Computed values

Q: What does r2SCAN+U give for monoclinic Ni1 O6 Pt2 [C2/c]?
A: The volume is 12.5 Å³ per atom.

Task: estimate the r2SCAN+D4 result for cubic Cu1 Li1 S1 [F4̄3m].
Answer: shear modulus 46 GPa and Young's modulus 115 GPa

Task: estimate the r2SCAN+U result for MnTi2GeO6 [R3].
Answer: formation energy -2.56 eV per atom

Task: estimate the r2SCAN+rVV10 result for a (102)-oriented tetragonal Al1 In1 Te2 surface [I4̄2d] (remark: perhaps lowered by a distortion).
Answer: surface energy 0.36 J/m²

Task: estimate the r2SCAN result for tetragonal Au5 Cu1 Zr3 [I4mm].
Answer: volume 18.3 Å³ per atom

Q: What does PBEsol give for orthorhombic B2 P2 V4 W1 [Cmce]?
A: The density is 7.63 g/cm³, the energy above competing phases is 130 meV/atom and the states at Fermi level is 0.72 per eV per atom.

Task: estimate the r2SCAN result for HgAsP [I212121].
Answer: volume 24.2 Å³ per atom

Task: estimate the r2SCAN result for a (010)-oriented orthorhombic Cr1 N4 Zn3 surface [Pmn2₁] (spin-restricted).
Answer: ionization energy 5.23 eV

Task: estimate the r2SCAN, with a whole hole result for alpha-KrF₂ (element: F, hole: whole).
Answer: first inflection of the F K edge with a whole hole 682.1 eV, first peak of the F K edge with a whole hole 682.4 eV, cross-section at the first peak of the F K edge with a whole hole 0.852 Mb and tallest peak of the F K edge with a whole hole 682.4 eV

Q: What does HSE06 give for triclinic Cr3 Hf4 Na2 O24 Si3 [P1]?
A: The calculated least direct gap is 2.36 eV.

Task: estimate the r2SCAN result for kesterite-type Cu₂ZnSiSe₄.
Answer: formation energy -0.49 eV per atom

Task: estimate the r2SCAN result for orthorhombic O14 Si4 Sr1 Ta2 [Amm2].
Answer: formation energy -3.09 eV per atom

Task: estimate the the Bethe-Salpeter equation for an X-ray absorption spectrum (on r2SCAN's bands) result for hexagonal F1 O2 Y1 [P6̄m2].
Answer: cross-section at the first peak of the O K edge by the Bethe-Salpeter equation 6.27 Mb

Task: estimate the r2SCAN result for hexagonal Bi1 Cs1 Sn1 [P6₃mc].
Answer: shear modulus 12 GPa and Young's modulus 29 GPa

Q: What does r2SCAN give for tetragonal Ge1 Li1 N4 Ta1 Zn1 [I4̄]?
A: The volume is 11.9 Å³ per atom.

Q: What does r2SCANh give for 6H-GaP?
A: The formation energy is -0.55 eV per atom.
When GaP (F-43m) is measured, the formation enthalpy is -103 kJ/mol, or -0.535 eV per atom (from red phosphorus, at 298 K, by solution calorimetry in liquid tin).